DFT (LDA) predicts that orthorhombic TiBi2 in Fddd has an atomic volume of 23.1 Å³ per atom.
hybrid DFT (HSE06) gives monoclinic Fr3Y2LuS6 in C2/m a Debye characteristic temperature from elastic data of 232.6 K.
DFT (r2SCAN) predicts that a neutral Li interstitial in tetragonal ordered Mg0.125Zn0.875O in I-42m (32-site supercell) has a largest host-atom relaxation distance of 0.161 angstrom.
DFT (PBEsol) predicts that orthorhombic ZrNiSi in Imm2 has an atomic volume of 14.7 Å³ per atom.
When CuGeO3 (Pmma) is measured, the optical gap is 3.5 eV (roughly, at an unstated temperature, from the absorption edge). N12 predicts that orthorhombic CuGeO3 in Pmma (remark: not the ground state; doubtful) has a calculated widest gap in the density of states around EF of 0.806 eV.
DFT (r2SCAN) gives a neutral H interstitial in trigonal Hf8Ga2C3N3 in P-3m1 (48-site supercell) a largest host-atom relaxation distance of 0.311 angstrom.
MS-PBEl gives a neutral C interstitial in tetragonal AgIn4 in I4/mmm (25-site supercell) (remark: doubtful) a density of states within about 0.4 eV of the Fermi energy of 0.376 states/eV per atom.
DFT (PBEsol) gives the (100) surface of SnGe2 in I-4m2 (4.2 Å film, hydrogen-capped) a conduction band minimum below the vacuum level of 3.72 eV.